Calculated properties

[PBEsol] Ta₈Nb₂Ge₅ [C2/m, No. 12]: ρ = 12.47 g/cm^3, average nearest-neighbor distance = 2.625 Å, unit cell dimension a = 20.52 Å, b-axis length = 3.297 Å, c-axis length = 8.023 Å, conventional unit-cell parameter β = 101.5 degrees
[PBEsol+D3(BJ)] Li₂AuSn [F4̄3m, No. 216]: cell volume per atom = 15.9 Å³/atom; vs lab value: volume 16.68 Å³/atom (diffraction)
[PBEsol] IrSb₃ [Im3̄, No. 204], -0.8% uniaxial strain along [111]: strain energy per atom = 0.708 meV/atom, longitudinal stress in uniaxial tension (+) or compression (−) = -1.143 GPa
[PBEsol] Pb₂HfSnO₆ [Pmm2, No. 25]: min. optical phonon freq. at Γ (imag. as negative) = -67.23 cm⁻¹